compound  symmetry  theory  result  measured
orthorhombic RbCd₂Cl₅  Cmcm  hybrid DFT (HSE06)  calculated minimum direct band gap 5.04 eV  -
trigonal Y₂ScN₃  P3̄m1  hybrid DFT (HSE06)  calculated minimum direct band gap 1.64 eV; calculated Eg (with SOC) 0.98 eV  -
monoclinic Sr₂Sc₂O₅  C2/m  hybrid DFT (HSE06)  calculated minimum direct band gap 5.42 eV  -
tetragonal LiY(SeO₄)₂  I4̄  PBE0  calculated minimum direct band gap 6.67 eV; ρ 4.56 g cm⁻³  -
pyrochroite Mn(OH)2  P-3m1  r²SCAN+U+rVV10  calculated minimum direct band gap 2.48 eV  -
AgCuCdSiTe4  I-4  hybrid DFT (HSE06)  calculated minimum direct band gap 1.47 eV; calculated Eg (with SOC) 1.25 eV  -
monoclinic GeI₄  P2₁/c  r²SCAN+rVV10  calculated minimum direct band gap 2.05 eV  -
tetragonal MgCdSi₂P₄  I4̄  hybrid DFT (HSE06)  calculated minimum direct band gap 2.12 eV; calculated Eg (with SOC) 2.12 eV; ρ 3.13 g cm⁻³; energy relative to the most stable decomposition products -2 meV/atom  -
ZnGeTeO6  P-31c  hybrid DFT (HSE06)  calculated minimum direct band gap 2.26 eV; calculated Eg (with SOC) 2.26 eV; ρ 6.69 g cm⁻³; energy relative to the most stable decomposition products 114 meV/atom  -
orthorhombic Ag₂SeO₄  Fddd  HSEsol  calculated minimum direct band gap 2.37 eV; calculated Eg (with SOC) 2.14 eV; ρ 5.88 g cm⁻³; energy relative to the most stable decomposition products -65 meV/atom  -
trigonal K₁₆Na₁₆SnO₃(TeO₃)₁₅  P3  hybrid DFT (HSE06)  calculated minimum direct band gap 3.97 eV; calculated Eg (with SOC) 3.95 eV  -
triclinic Li₁₂Mo₅O₁₇  P1̄  hybrid DFT (HSE06)  calculated minimum direct band gap 1.09 eV  -
cubic double perovskite Ba₂YBiO₆  -  hybrid DFT (HSE06)  calculated minimum direct band gap 3.94 eV  -
roquesite (CuInS₂)  -  hybrid DFT (HSE06)  calculated minimum direct band gap 1.22 eV; calculated Eg (with SOC) 1.21 eV  band gap = 1.5 eV (chalcopyrite, 298 K)
tetragonal SiSe₂  P4₂/nmc  HSE06+D3  calculated minimum direct band gap 2.12 eV; calculated Eg (with SOC) 1.80 eV; ρ 4.42 g cm⁻³; energy relative to the most stable decomposition products 43 meV/atom  SiSe2 (Ibam): density = 3.65 g/cm³; SiSe2 (phase not stated): band gap = 2.4 eV
orthorhombic LiMnVO₄  Cmcm  hybrid DFT (HSE06)  calculated minimum direct band gap 3.82 eV; ρ 3.71 g cm⁻³; energy relative to the most stable decomposition products -6 meV/atom  -
trigonal Ca₂In₂S₅  P3̄m1  r²SCAN+rVV10  calculated minimum direct band gap 1.11 eV  -
monoclinic Be₂Si₂As₃P  C2  hybrid DFT (HSE06)  calculated minimum direct band gap 1.67 eV; calculated Eg (with SOC) 1.53 eV  -
trigonal Sr₂Ca₄N₃Cl₃  P3̄m1  hybrid DFT (HSE06)  calculated minimum direct band gap 3.21 eV; calculated Eg (with SOC) 3.21 eV  -
rhombohedral Al₆Ge₅  R3̄c  hybrid DFT (HSE06)  calculated minimum direct band gap 1.12 eV  -
double perovskite Ca₃WO₆  -  hybrid DFT (HSE06)  calculated minimum direct band gap 4.98 eV; calculated Eg (with SOC) 4.70 eV; ρ 5.17 g cm⁻³; energy relative to the most stable decomposition products 21 meV/atom  band gap = 3.6 eV (powder, diffuse reflectance)
trigonal CdSb₄Te₇  P3̄m1  hybrid DFT (HSE06)  calculated minimum direct band gap 0.31 eV; calculated Eg (with SOC) 0.07 eV  -
trigonal KGd(CO₃)₂  P3m1  hybrid DFT (HSE06)  calculated minimum direct band gap 5.50 eV; calculated Eg (with SOC) 5.38 eV  -
orthorhombic Ba₃ZnB₅O₁₀(PO₄)  Pmn2₁  hybrid DFT (HSE06)  calculated minimum direct band gap 6.92 eV  -